Computed values

LDA run on Ge2IrPt (space group Pmn21, orthorhombic), (100) facet, 5.5 Å thick film finished: N(E) within ~0.2 eV of EF = 0.479 states/eV per atom
revPBE run on In6As2Sb3P (space group Cm) finished: theoretical E_gap = 0.0 eV
TPSS run on CdSe2Sn (space group P4/mmm, tetragonal), In dopant on a Cd site, site fraction 1/8 (remark: doubtful: it includes the strain energy of another functional's geometry) finished: substitution energy = 0.0 eV
PBEsol+D3(BJ) run on CdS2SeZn2 (space group I-4m2, tetragonal), (100) facet, 5.9 Å thick film finished: E_vac − E_CBM = 3.9 eV
PET-OMat-S (machine-learned potential) run on Be2NbSi2Y (space group P-3m1, trigonal) (remark: without LO-TO splitting) finished: ω_max(Γ) = 643 cm-1
LDA run on alpha-cristobalite O2Si (space group P41212, tetragonal), (001) facet, 7.1 Å thick film finished: IP = 8.4 eV; vs experimental value: O2Si (amorphous): ionisation energy = 9.4 eV
PBE run on ClK (space group Immm, orthorhombic), neutral Cl vacancy, -1% biaxial strain in the (110) plane, 32-atom supercell finished: net μ_spin per cell = 1 μ_B, maximum atom-resolved spin moment = 0.204 μ_B
PBE run on CdNa2Pb (space group F-43m, cubic), neutral Pb-on-Cd antisite defect, 32-atom supercell, elemental reference states finished: formation energy = 0.3 eV
PBE run on Cu3Se4V (space group P-43m, cubic) finished: formation energy per atom = -0.5 eV atom⁻¹
rVV10 run on C (space group Fmmm, orthorhombic), sheet, 4 layers thick finished: average distance from each atom to its closest neighbor = 1.426 angstrom, height difference Δz between the highest and lowest atoms = 10.23 angstrom, average interlayer distance d = 3.411 angstrom
PBEsol run on orthorhombic PtSi (space group Pnma, orthorhombic), (100) facet, 11.1 Å thick film finished: average distance from each atom to its closest neighbor = 2.391 angstrom, height difference between the highest and lowest nuclei in the film = 10.12 angstrom, minimum interatomic distance = 2.341 angstrom
PBE run on ordered Rb0.5K0.5Br0.5I0.5 (space group P4/mmm, tetragonal), neutral Br vacancy, 32-atom supercell, elemental reference states finished: formation energy = 4.0 eV
LDA run on 1T-SnSe2 (space group P-3m1), sheet, 2 layers finished: theoretical E_gap = 0.5 eV; vs experimental value: bulk SnSe2 (1T layered hexagonal (trigonal), P-3m1): band gap = 1.0 eV (optical absorption)
PBE run on tetragonal scheelite IKO4, neutral K vacancy, simulation box of 24 atoms finished: theoretical E_gap (HOMO-LUMO) = 0.017 eV
PBE run on beta-ClCu, (10-10) facet, 6.6 Å thick film finished: IP = 5.2 eV
PBE+D3(BJ) run on hexagonal La2O3, P dopant on an O site (6-fold site), doped at 1 in 18, biaxially strained by +1.5% in the (0001) plane (remark: doubtful: it includes the strain energy of another functional's geometry) finished: substitution energy = 5.6 eV
r2SCAN run on O4TiW (space group P-421m, tetragonal), (001) facet, 11.6 Å thick film finished: WF = 3.7 eV
PET-OMat-S (machine-learned potential) run on MoReS4 (space group Cm) (remark: doubtful: it includes the strain energy of another functional's geometry) finished: formation energy per atom = -0.6 eV atom⁻¹
PBE run on corundum-type In2O3 (space group R-3c), (0001) surface, 14.6 Å film finished: E_vac − E_CBM = 5.4 eV; vs experimental value: In2O3 (Ia-3): electron affinity = 4.5 eV
r2SCAN run on SeTeW, In dopant on a W site in a sheet, site fraction 1/12 (remark: doubtful: the moment doesn't fit the electron count, so bands are partly filled on this k-mesh) finished: net μ_spin per cell = 1.5 μ_B, maximum atom-resolved spin moment = 0.283 μ_B
HSE06@PBE run on AlO4P (space group P21, monoclinic), (001) facet, 4.5 Å thick film finished: theoretical E_gap = 7.4 eV; vs experimental value: bulk AlO4P (phase not stated): optical gap = 8.1 eV
HSEsol run on rock-salt SnTe (space group Fm-3m), (001) surface, 9.6 Å film finished: theoretical E_gap = 0.6 eV; vs experimental value: bulk SnTe (Fm-3m): band gap = 0.18 eV
optB88-vdW run on B2 RuZr (space group Pm-3m, cubic), Cu dopant on a Ru site, site fraction 1/16 finished: N(E) within ~0.4 eV of EF = 0.411 states/eV per atom
PBEsol run on TaRu3 (space group Pm-3m), Fe substituting for Ru, 1 in 24 finished: N(E) within ~0.4 eV of EF = 1.108 states/eV per atom, DOS spin polarization near EF = -3.19 %, net μ_spin per cell = 1.848 μ_B, maximum atom-resolved spin moment = 2.070 μ_B